DFT results

We ran r2SCAN on Sr2Ca3Pt2 in C2/m and found that its elastic modulus c46 is -3.2 GPa.

We ran r2SCAN on Sr2IrInN in P4/mmm and found that its G-modulus is 23.0 GPa, its Young's modulus is 62.0 GPa, its Poisson's ratio (μ) is 0.35, its crystallographic density Dx is 7.02 g/cm³, its bulk modulus is 55.1 GPa and its universal elastic anisotropy (AU) is 52.

We ran r2SCAN+rVV10 on Na2BeGeCl6 in R3 and found that its me* (∥ ab) is 2.1 mₑ and its me*[001] is 1.2 mₑ.

When Ag2Pt2O7 in Fd-3m is calculated with r2SCAN, the Bader volume averaged over Ag sites is 14.2 Å³, the Bader volume averaged over Pt sites is 11.9 Å³ and the Bader volume averaged over O sites is 10.7 Å³.

We ran r2SCAN on La5Sn3O in P6_3/mcm and found that its Sn-site Vzz is 10.7 ×10²¹ V/m², its ηQ(Sn) is 0.40, its O-site Vzz is 0.80 ×10²¹ V/m², its ηQ(O) is 0.00, its absolute value of the nuclear quadrupole coupling constant of oxygen is 0.494 MHz and its max. NQR freq. (O) is 0.148 MHz.

We ran r2SCAN+U on LiFePO4 in Pnma and found that its antiferromagnetic transition temperature is 6.9 K, its mean-field critical temperature is 12 K, its asymptotic Curie temperature is -16 K, its magnon bandwidth W is 1.8 meV, its maximum magnon velocity is 0.82 km/s and its lowest spin-wave speed c_min is 0.24 km/s. When it is measured, the Néel temperature is 50 K (from magnetic susceptibility and thermal expansion, on a single crystal) and the Curie-Weiss temperature is -78 K (give or take 15, a mean over directions, from the magnetic susceptibility, on a single crystal).

When RbCeGeS4 in P2_1/m is calculated with r2SCAN+rVV10, the E_form is -1.48 eV per atom.

When AgH2I3 in P-1 is calculated with r2SCAN+rVV10, the number of electrons in occupied 4d states per Ag atom is 9.9, the occupied Ag 4d band centre relative to the VBM is -2.79 eV, the number of electrons in occupied 1s states per H atom is 0.7, the occupied H 1s band centre relative to the VBM is -5.04 eV, the number of electrons in occupied 5p states per I atom is 5.2 and the occupied I 5p band centre relative to the VBM is -1.91 eV.

When Ni5Te2O12 in C2 is calculated with HSE06, the largest unsigned sphere-projected magnetic moment among nickel sites is 1.72 μB and the largest unsigned sphere-projected magnetic moment among oxygen sites is 0.13 μB.

We ran r2SCAN+U on Ca2NiMnCm2O8 in Cm and found that its total moment μ_tot is 0.00 μB per formula unit.

We ran r2SCAN+rVV10 on CsInI4 in P2_1/c and found that its avg. Bader charge (Cs) is 0.85 e, its avg. Bader charge (In) is 1.13 e and its avg. Bader charge (I) is -0.50 e.

When Sr6Mn5O15 in R32 is calculated with r2SCAN+U, the number of electrons in occupied 3d states per Mn atom is 4.9, the occupied Mn 3d band centre relative to the VBM is -4.30 eV, the number of electrons in occupied 2p states per O atom is 5.1 and the occupied O 2p band centre relative to the VBM is -3.33 eV.

We ran r2SCAN shifted to the HSE06 gap on Sr2DyRuO6 in P2_1/c (remark: 4f levels left out) and found that its calculated absorption onset energy minus bandgap is 0.52 eV, its direct-transition absorption onset at α = 10 × 10⁴ cm⁻¹ is 3.07 eV, its α at 589 nm (direct transitions only) is 0.00 per μm and its ideal solar cell efficiency for a 0.5 μm thick absorber with direct absorption only is 5.7 %.

We ran r2SCAN on La(BF4)3 in P63/m and found that its B/G is 2.02, its compressional wave velocity is 3.29 km/s, its transverse elastic wave velocity vt is 1.80 km/s, its mean sound speed is 2.01 km/s, its Debye temperature TD is 252 K and its amorphous limit of the lattice thermal conductivity is 0.68 W m-1 K-1.

When Sr2Ag3US6 in C2/m is calculated with r2SCAN shifted to the HSE06 gap, the long-wavelength limit of the optical refractive index n∞ is 2.54, the ε_inf is 6.44, the RI at 589 nm is 3.08, the long-wavelength birefringence is 0.161, the Δn(589 nm) is 0.504 and the direct-transition absorption onset at α = 1 × 10⁴ cm⁻¹ is 2.04 eV.

When h-WO3 in P6_3/mcm is calculated with r2SCAN, the r²SCAN energy gap without spin-orbit interaction is 1.53 eV. Experimentally, WO3 (P21/c) has a band gap of 2.68 eV (bulk).